DFT results

compound, symmetry, system, theory, remark, calculated bandgap [eV], expt.
Ni2SiO4 (nickel(II) orthosilicate), "Fd-3m, #227", -1.5% [111] uniaxial strain, HSE06, doubtful: two programs disagree under PBEsol, 4.55, -
Y3NiZn2Al3, P-62m, -2% uniaxial strain along [0001], HSE06, -, 0.00, -
BaSi2, P4332, -1.2% biaxial strain in the (001) plane, LDA, -, 0.00, unstrained BaSi2 (phase not stated): band gap 1.3 eV (approximate value)
AgCuS6, "C2/m, #12", -, LDA, -, 0.00, -
GeC, P-6m2, -, optB88-vdW, -, 0.00, -
UNi6Ge6, P6/mmm, -, rVV10, -, 0.00, -
Kr, Im-3m, at 1.5 GPa, PBEsol+D3(BJ), -, 7.23, Kr (Fm-3m) at ambient pressure: band gap 11.59 eV
ZrV2C, "Cmcm, #63", (010) plane strained biaxially by +1.2%, PBEsol, -, 0.00, -
Zr6CuSn, Pm-3, "+2% uniaxial strain along [111], other dimensions held", PBEsol, -, 0.00, -
MgPd4O8, "R-3m, #166", -, LDA, -, 0.00, -
D019 MoIr3, -, -1.5% [1-100] uniaxial strain, PBEsol, -, 0.00, -
W8Pt, I4/mmm, at 4 GPa, GAM, -, 0.00, -
Cd7Cu, "Fmmm, #69", at the lattice parameters of Ag7Cu, HSE06, -, 0.00, -
Y2Co3RuGe4, "P-4m2, #115", -, PBEsol+SOC, -, 0.00, -
SnPbGe4Si10, "Amm2, #38", (010) plane strained biaxially by +1.5%, HSE06, -, 0.86, -
Co2WSi3, "P-4m2, #115", (001) plane strained biaxially by +1.6%, r2SCANh, -, 0.90, -